| crystal | symmetry | system | functional | remark | result | measured |
|---|---|---|---|---|---|---|
| trigonal ScCuTe2(11-20) | P3m1, #156 | t_film = 6.4 Å | RPBE | - | ionization potential 4.64 eV | - |
| SnSiO4 | C2221 | (110) surface, 15.3 Å film | r2SCAN meta-GGA | - | electron affinity 5.40 eV | - |
| CaBr2 | - | film with its surfaces parallel to the (001) planes, slab thickness of about 11 Å | HSE06 hybrid DFT | - | ionization potential 7.14 eV | - |
| W4SeTe7 | Pm | Mo substituting for W (site 1 of 4), 1 in 8 | revPBE | doubtful: it includes the strain energy of another functional's geometry | ΔE_sub -0.57 eV | - |
| monoclinic In3Al2PAs4 | Cm, #8 | neutral phosphorus-on-arsenic antisite defect (next to 4 In), 30-atom simulation cell, with respect to the elemental phases | rSCAN | doubtful: it includes the strain energy of another functional's geometry | formation enthalpy -0.07 eV | - |
| trigonal Si2CGe | P3m1, #156 | - | DFT (PBEsol) | - | average DOS within approximately ±0.2 eV of the Fermi level 0.189 states/eV per atom | - |
| trigonal HfZrS2Se2 | P3m1, #156 | arsenic substituting for sulfur (next to 3 Hf), (0001)-oriented, in-plane biaxial strain of +2.4%, 1 of 8 sites doped | PBE+D3(BJ) | - | lattice parameter a 3.759 Å; lattice constant c 11.58 Å; mean distance between the dopant and its 3 nearest neighbours 2.658 Å; ΔV_atom/V_atom -0.948 % | - |
| rhombohedral ordered Sn0.5Ge0.25Si0.25(11-20) | R3m, #160 | H-capped slab of thickness 6.4 Å | PW91 | doubtful: it includes the strain energy of another functional's geometry | γ (relative to bulk and molecular H2) 0.158 J/m² | - |
| corundum V2O3(0001) | R-3c, #167 | t_film = 4.7 Å | DFT (PBEsol) | - | average DOS within approximately ±0.2 eV of the Fermi level 0.733 states/eV per atom; DOS spin polarization near EF 63.12 % | - |
| cuprite-type Ag2O(1 1 1) | - | t_film = 11.1 Å | PBE+D3(BJ) | - | electron affinity 4.57 eV | - |
| PtSe2 | - | sheet | r2SCAN meta-GGA | - | ionization potential 6.00 eV | - |
| hexagonal BN | P-6m2, #187 | 2D sheet, 3-layer slab | r2SCAN+rVV10 | - | cleavage energy Ecl 0.42 J/m² | - |
| monoclinic ordered W0.75Mo0.25Te2 | Pm, #6 | bismuth substituting for tellurium (site 6 of 8), Bi doping level: 6.25% | PBE+D3(BJ) | - | average DOS within approximately ±0.4 eV of the Fermi level 0.324 states/eV per atom | - |
| rhombohedral B2NP(11-20) | R3m, #160 | t_film = 4.3 Å | DFT-LDA | - | electron work function 5.71 eV | - |
| In2PBr | Pmn21 | - | PBE+D3(BJ) | without LO-TO splitting | highest optical phonon frequency at Γ 282 cm-1 | - |
| rock-salt PbS | - | - | DFT (PBEsol) | - | lattice parameter a 5.901 Å | a = 5.94 Å (295 K, synchrotron X-ray powder diffraction) |
| cubic CaPbGe | F-43m, #216 | - | r2SCAN meta-GGA | - | average DOS within approximately ±0.4 eV of the Fermi level 0.551 states/eV per atom | - |
| CrMoCN | P3m1 | - | MACE-MPA-0 (machine-learned potential) | - | cell volume per atom 9.2 Å^3/atom | - |
| L10 NiFe | P4/mmm | (110) surface, 10.5 Å film | DFT (PBEsol) | - | mean nearest-neighbor separation 2.446 Å; slab thickness between the outermost nuclei 8.715 Å; shortest interatomic contact 2.423 Å | - |
| hexagonal ordered TiSi0.5Ge0.5(0 1 0) | P-6m2, #187 | t_film = 5.2 Å | revPBE | doubtful: it includes the strain energy of another functional's geometry | specific surface energy 1.52 J/m² | - |
| monoclinic NbOBrI | C2, #5 | - | PBE+D3(BJ) | doubtful | directionally averaged hole effective mass (harmonic mean) 4.118 m0 | - |
| AlAs | - | film with its surfaces parallel to the (110) planes, about 12 Å thick, with nitrogen in place of the outermost arsenic | DFT-LDA | doubtful | electron work function 4.91 eV | - |
| CrO2 | - | film with its surfaces parallel to the (100) planes, slab thickness of about 9 Å | DFT (PBEsol) | - | lattice parameter a 2.891 Å; length of lattice vector b 4.394 Å; mean nearest-neighbor separation 1.824 Å; height difference Δz between the highest and lowest atoms 8.405 Å | - |
| anti-NiAs-type NbN(10-10) | - | t_film = 7.8 Å | DFT (PBE) | - | mean nearest-neighbor separation 2.156 Å; slab thickness between the outermost nuclei 6.448 Å; shortest interatomic contact 2.127 Å | - |